Simulation summary

1. Pb2Hg2SeSTe2 (space group Pmm2): DFT-PBEsol atomic volume 35.5 Å3/atom
2. BaSc2SnO6 (space group #155), at 4 GPa: rigid-ion Morse (force field) atomic volume 12.9 Å3/atom
3. VF2 (space group P42/mnm): DFT (LDA) atomic volume 11.6 Å3/atom [experiment: volume 12.44 Å³/atom (diffraction)]
4. Zr3GeO8 (space group #115): SevenNet-0+D3(BJ) (machine-learned potential) atomic volume 11.1 Å3/atom [experiment: Zr3GeO8 (I-42m): volume 10.91 Å³/atom (diffraction)]
5. La2YAl3O9 (space group #164), uniaxial strain ε = +0.8% along [11-20]: r2SCAN+D3(BJ)-ATM atomic volume 10.6 Å3/atom
6. KCuZrS3 (space group #63), (100) plane strained biaxially by +2%: DFT (LDA) atomic volume 20.5 Å3/atom
7. HfSiC2 (space group #186), (0001) plane strained biaxially by +0.5%: DFT-PBE atomic volume 13.3 Å3/atom
8. Ba2TiPbO6 (space group Amm2), +1.2% biaxial strain in the (100) plane: SevenNet-l3i5 (machine-learned potential) atomic volume 15.5 Å3/atom